formula  space group  case  theory  result  expt.
C14H12Br4  P-1, no. 2  external pressure of 1 GPa  r2SCAN+D3(BJ)-ATM  cell volume per atom 11.5 Å3/atom  C14H12Br4 (P-1) at ambient pressure: volume 12.28 Å³/atom (100 K, diffraction)
CsCdCl2Br  P4/mmm, no. 123  -  PBEsol  calculated band gap 1.22 eV  -
ZnTi2O4  Fd-3m, no. 227  (111) plane strained biaxially by -2%  PET-MAD-S 1.6 (machine-learned potential)  energy relative to the unstrained structure 6.082 meV atom⁻¹; direction-averaged in-plane stress σip (positive for tension) -4.585 GPa  -
ZnAu5P  P4/mmm, no. 123  -  PBEsol  bulk elastic modulus 142 GPa  -